Calculated properties

[r2SCAN] Al4B2O (Cm): average volume per atom = 15.1 Å^3/atom
[PBE] AlInGa2S6 (R3): average volume per atom = 19.5 Å^3/atom
[GFN1-xTB (tight binding)] Ga4As3P (P-43m): average volume per atom = 23.6 Å^3/atom
[PBE+D3(BJ)] NaLiS (F-43m): average volume per atom = 18.7 Å^3/atom
[MACE-MPA-0 (machine-learned potential)] MoSnSi (P3212): average volume per atom = 16.3 Å^3/atom
[SCAN] zincblende SiGe (F-43m): average volume per atom = 21.3 Å^3/atom
[PET-OMat-S (machine-learned potential)] Mg3PAs (Pmm2): average volume per atom = 23.3 Å^3/atom
[PBE] Ga2PAs (P3m1): average volume per atom = 22.2 Å^3/atom
[rVV10] SnGeBi4Te8 (C2/m): average volume per atom = 34.7 Å^3/atom
[RPBE] RbO (Immm): average volume per atom = 25.1 Å^3/atom
[SevenNet-0 (machine-learned potential)] titanium(III) nitride (TiN) (P-6m2): average volume per atom = 9.9 Å^3/atom; vs experiment: TiN (Fm-3m): volume = 9.51 Å³/atom (diffraction)
[PBE] Ni2CuAl3 (Cmmm): average volume per atom = 12.5 Å^3/atom
[rev-vdW-DF2] pyrochroite H2MnO2 (remark: not the ground state): average volume per atom = 8.8 Å^3/atom; vs experiment: volume = 8.20 Å³/atom (300 K, diffraction)
[PBEsol] magnesium scandium selenide spinel: average volume per atom = 24.4 Å^3/atom
[MACE-MPA-0 (machine-learned potential)] niobium digermanide (NbGe2) (P6222): average volume per atom = 16.3 Å^3/atom
[PBEsol] Ta4CN (P21/m): average volume per atom = 13.4 Å^3/atom